DFT results

PET-OMAD-S (machine-learned potential) gives Ti4S7Se (R3m) a bulk modulus of 49 GPa.

MACE-MPA-0 (machine-learned potential) predicts that In₄P₂NSb (No. 160) has a bulk modulus of 61 GPa.

MACE-MPA-0 (machine-learned potential) gives Cu3Mn (Pmmm) (remark: not the ground state) a bulk modulus of 126 GPa.

PET-MAD-S 1.6 (machine-learned potential) gives Zn₃SSeTe (No. 156) a bulk modulus of 59 GPa.

DFT (LDA) predicts that InAs (indium monoarsenide) (No. 194) has a bulk modulus of 74 GPa. Measurements on InAs (F-43m) find a bulk modulus of 57.2 GPa.

DFT (r2SCAN) gives ZrHfC₂ (No. 123) a bulk modulus of 238 GPa.

PET-OMat-S (machine-learned potential) predicts that CuIr3Ni2 (P3m1) has a bulk modulus of 243 GPa.

SevenNet-l3i5 (machine-learned potential) predicts that alpha-elemental tin (No. 227) has a bulk modulus of 27 GPa. Measurements on Sn (Fd-3m) find a bulk modulus of 42.5 GPa (semiconducting form).

PET-MAD-S 1.6 (machine-learned potential) predicts that Mg5HgS3Te3 (P3m1) has a bulk modulus of 44 GPa.

PET-OMAD-S (machine-learned potential) predicts that Ca₆AuAl (No. 12) has a bulk modulus of 23 GPa.

GFN1-xTB (tight binding) gives germanium-I a bulk modulus of 69 GPa. Experimentally, Ge (Fd-3m) has a bulk modulus of 77.2 GPa.

PET-MAD-S 1.6 (machine-learned potential) predicts that CdZn₄S₅ (No. 160) has a bulk modulus of 71 GPa.

MACE-MPA-0 (machine-learned potential) gives MgPb₃ (No. 221) a bulk modulus of 40 GPa.

DFT (LDA) gives L12 ScPd₃ a bulk modulus of 189 GPa.

PET-OMat-S (machine-learned potential) predicts that TiTaN₂ (No. 164) has a bulk modulus of 279 GPa.

PET-OMAD-S (machine-learned potential) predicts that ScBN₂ (No. 123) has a bulk modulus of 233 GPa.

DFT (r2SCAN) predicts that MgO (F-43m) (on the lattice of ZnO) has a bulk modulus of 128 GPa. In the lab, unstrained MgO (rocksalt, Fm-3m) shows a bulk modulus of 161.6 GPa (single crystal, ultrasonic resonance).

EAM (force field) gives FeCoAu (No. 25) a bulk modulus of 158 GPa.

MACE-MPA-0 (machine-learned potential) predicts that BiP₄TaO₁₀ (No. 7) has a bulk modulus of 43 GPa.

DFT (LDA) predicts that YGa₃N₄ (No. 221) has a bulk modulus of 195 GPa.

DFT (LDA) gives 4H diamond (carbon) a bulk modulus of 464 GPa. Measurements on C (diamond, Fd-3m) find a bulk modulus of 440 GPa.

DFT-PBE predicts that osbornite (titanium(III) nitride) has a bulk modulus of 278 GPa. In experiments on it, the bulk modulus is 318 GPa (rock-salt).

DFT-PBEsol gives Mg3CuO4 (Pm-3m) a bulk modulus of 172 GPa.

PET-OMat-S (machine-learned potential) predicts that TiPt2NiSi4 (Pm) has a bulk modulus of 151 GPa.